At the GGA-PBEsol level, Ga2S3 (space group Cm) shows a calculated min. direct gap of 1.393 eV. In experiments on Ga2S3 (Cc), the band gap is 3.2 eV.
According to LDA, ScCoRhSn (space group Pmmm, #47) has a net magnetization of 0.15 μB/atom.
According to HSE, a (010) slab of Co2Ni3As2 (about 11 Å thick (on the ordered crystal's own axes), with Mn for the outermost Co) (remark: doubtful: the cells may be in different spin or electronic states, so their differences needn't come from the stated change) has a work function of 3.57 eV.
According to optB86b-vdW, a two-dimensional crystal of FeCuO (space group P4/nmm, #129) (1 layer) (remark: not the ground state) has a net magnetization of 1.08 μB/atom.
According to rVV10, PbZnTe2 (space group R3m, #160) has a C13 of 13.90 GPa, a C33 of 28.03 GPa, a C44 of 5.92 GPa and a Poisson's ratio (Hill) of 0.317.
According to r²SCAN, a neutral yttrium monovacancy (VY) in YCu3O4 (space group Pm-3n, #223) (32-atom cell) has a mean radial shift ⟨Δr⟩ of the defect's first neighbours (negative if inward) of 0.118 Å and a largest displacement of a host atom of 0.118 Å.
At the BEEF-vdW level, Ta2NiPd3Au2 (space group C222, #21) shows a density of states within about 0.4 eV of the Fermi energy of 0.674 states/eV per atom and an energy of mixing ΔE_mix (reference states: TaPd2Au and TaNi2Au, both in space group I4/mmm) of 22.34 meV atom⁻¹.
At the HSE level, Ga7P2As3Sb2 (space group R3m, #160) shows a formation enthalpy of -0.37 eV/atom.
At the vdW-DF-cx level, the Y3RhPd2InSn2(010) surface (space group Amm2, #38) (19.9 Å film) (remark: doubtful: it includes the strain energy of another functional's geometry) shows a surface energy of 1.56 J/m^2.
According to rev-vdW-DF2, the MgAg2Cu(110) surface (space group Fm-3m, #225) (8.9 Å film) (remark: doubtful: the k-mesh, or the interpolation on it, may be too coarse) has a work function of 4.34 eV.
According to HISS, a lead dopant on an indium site (PbIn) (next to 2 Ir) in BaIrIn4 (space group Pmma, #51) (1 in 16) has a density of states within about 0.4 eV of the Fermi energy of 0.215 states/eV per atom.
According to vdW-DF2, the TiFeIrGa(110) surface (space group F-43m, #216) (8.4 Å film) (remark: doubtful: it includes the strain energy of another functional's geometry) has a surface energy of 1.55 J/m^2.
According to r²SCAN, La4Ni3PtSn2 (space group Cm) has a density of states within about 0.4 eV of the Fermi energy of 0.712 states/eV per atom and an energy of mixing ΔE_mix (reference states: La2Ni2Sn and La2Pt2Sn, both in space group Cmmm) of -8.150 meV atom⁻¹.
According to LDA, the Cs2RbAsF6(110) surface (space group Fm-3m, #225) (13.3 Å film) has an ionisation energy of 5.51 eV.
At the GGA-PBEsol level, Ta2W5MoN8 (space group P1) shows a density of states within about 0.4 eV of the Fermi energy of 0.441 states/eV per atom.
According to LDA, the (110) surface of Mg3Zn2Sn (space group P4/mmm) (7.0 Å film) has a density of states within about 0.2 eV of the Fermi energy of 0.374 states/eV per atom.
At the r²SCAN level, neutral antisite scandium on the yttrium sublattice (ScY) (site 2 of 2) in Y3Sc2InN6 (space group P2/m, #10) (24-atom cell) shows a calculated width of the largest electronic gap close to E_F of 0.866 eV and a calculated energy gap between occupied and unoccupied states of 0.866 eV.
According to GGA-PBEsol, VO2 (space group P-1, #2) has a V/N of 11.4 Å3/atom. When VO2 (P21/c) is measured, the volume is 9.79 Å³/atom (diffraction).
At the r²SCAN level, a hafnium dopant on a niobium site (HfNb) (14-fold site) in Ti2Nb5Mo (space group I4/mmm, #139) (1 in 20) shows a length of lattice vector a of 4.625 Å, a cell length c of 13.12 Å, an average nearest-neighbor distance at the 14-coordinate dopant site of 3.060 Å and a ΔV_atom/V_atom of 0.676 %.
According to r²SCAN, Ru substituting for In in phi-AgIn2 (space group I4/mcm) (1 in 16) (remark: doubtful: the cells may differ in a second way, such as a distortion that only some of them made, so their differences needn't come from the stated change) has an average nearest-neighbor distance at the 15-coordinate dopant site of 3.346 Å.
At the HSE level, a phosphorus dopant on a sulfur site (PS) (site 1 of 2) in Ba2CaB2S6 (space group C2/m, #12) (1 in 18) (remark: doubtful: it includes the strain energy of another functional's geometry) shows a substitution energy of 2.53 eV.
At the HSE level, a cadmium dopant on a scandium site (CdSc) (site 2 of 3) in B-type Sc2O3 (1 in 18) (remark: doubtful: it includes the strain energy of another functional's geometry) shows a substitution energy of 9.11 eV.
According to PET-OMat-S (machine-learned potential), GaAlSb2 (space group Pca2_1, #29) has a Debye temperature Θ_D from the average sound velocity of 249.7 K.
According to r²SCAN, As substituting for Si (next to 4 Si, 7 Ti and 1 V) in Ti7VSi8 (space group Pmmm) (1 in 16) has a length of lattice vector a of 4.294 Å, a b-axis lattice constant of 7.160 Å, a cell length c of 7.497 Å, an average nearest-neighbor distance at the 12-coordinate dopant site of 2.812 Å and a ΔV_atom/V_atom of 1.642 %.
At the PET-OMat-S (machine-learned potential) level, a nitrogen dopant on a sulfur site (NS) in TaSnS2Se2 (space group P-3m1, #164) (1 in 8) (remark: doubtful: it includes the strain energy of another functional's geometry) shows a substitution energy of 2.04 eV.
According to r²SCAN, ZrV6Mn2 (space group C2/m, #12) has a density of states within about 0.4 eV of the Fermi energy of 1.009 states/eV per atom.
According to MS2, vacancy-ordered double perovskite Cs2TeCl6 (space group Fm-3m) has a formation enthalpy of -1.42 eV/atom.
According to HSE, the (11-20) surface of KTiS2 (space group R3m) (3.5 Å film) (remark: doubtful: it includes the strain energy of another functional's geometry) has a surface energy of 0.18 J/m^2.
According to r2SCAN+SOC, Cs2ThH2S4 (space group P-1) has a calculated min. direct gap of 3.211 eV.
At the vdW-DF-C09 level, the (010) surface of CaAg3Ga3 (space group P21/m) (8.7 Å film) shows a work function of 3.70 eV.
At the r²SCAN level, a cadmium dopant on an iron site (CdFe) in cubic perovskite SrFeO3 (1 in 7) shows a density of states within about 0.4 eV of the Fermi energy of 0.104 states/eV per atom, a M_tot per cell of 22 μB and a largest single-site spin moment (m_max) of 3.013 μB.
At the LDA level, the V5Cr(10-10) surface (space group P6_3/mmc, #194) (4.3 Å film) (remark: doubtful: it includes the strain energy of another functional's geometry) shows a surface energy of 3.01 J/m^2.